Calculated properties

formula  space group  case  theory  remark  result  expt.
CdZnTe2  P4/mmm  -  N12  -  density of states within about 0.2 eV of the Fermi level 0.501 states/eV per atom; mean Fermi velocity 5.009 10⁵ m/s; shear modulus (Hill average) 19.47 GPa; Young's modulus (Hill average) 51.91 GPa; elastic constant C11 77.74 GPa; elastic constant C12 45.26 GPa  -
KC2N2I  C2/m, monoclinic  uniaxial [010] strain of -1%  HSE06  -  calculated band gap 5.8 eV  -
Hf3TaSe7Te  P3m1, trigonal  -  TM  -  density of states within about 0.4 eV of the Fermi level 0.265 states/eV per atom  -
Zr4AsSe5  C2/m  +2.4% biaxial strain in the (001) plane  MACE-MPA-0 (machine-learned potential)  -  energy relative to the unstrained cell 10.21 meV/atom; mean in-plane stress, positive in tension 2.717 GPa  -
HfZrO6  Pm, monoclinic  -  HSE06+BSE  -  binding energy of the lowest direct exciton 2.420 eV; reflectance at 589 nm 11.31 %; refractive index at 589 nm 2.014  -
C10H18Br2N4S2Sn  P-1, triclinic  at 1 GPa  rVV10  -  volume 11 Å³ per atom  C10H18Br2N4S2Sn (P-1) at ambient pressure: volume 11.75 Å³/atom (293 K, diffraction)
C18H10S4  P-1, triclinic  -  HSE06+D3(BJ)  -  energy of formation 0.1 eV per atom  -
SnSc2Se2Te2  C2, monoclinic  C2 site ordering  revTPSS  -  calculated band gap 0.6 eV  -
SrIn2O4  C2/m  on the lattice of SrBi2O4  GW (G₀W₀@r²SCAN)  -  calculated band gap 1.9 eV  unstrained SrIn2O4 (tunnel structure, Pnma): band gap 3.6 eV
coesite (SiO2)  -  +0.8% biaxial strain parallel to (010)  HSE06  -  calculated band gap 7.6 eV  unstrained SiO2 (amorphous, fused silica): band gap 9.0 eV (298 K)
MnPdN2  I-42d, tetragonal  uniaxial [100] strain of -2.4%  PET-MAD-S 1.6 (machine-learned potential)  -  volume 11 Å³ per atom  -
Sr2HfH8  C2/m  -  HSE06  doubtful: it includes the strain energy of another functional's geometry  energy of formation -0.3 eV per atom  -